compound  space group  case  method  remark  computed minimum direct band gap [eV]  measured
r-boron nitride  R3m  under uniaxial strain of -2% in the [11-20] direction  OFR2  -  4.843  BN (hexagonal layered, P63/mmc): smallest direct gap = 6.36 eV (film, 300 K, photocurrent excitation spectroscopy)
Cd4PbSTe4  R3m  -  ωB97X  doubtful: the k-mesh, or the interpolation on it, may be too coarse  7.287  -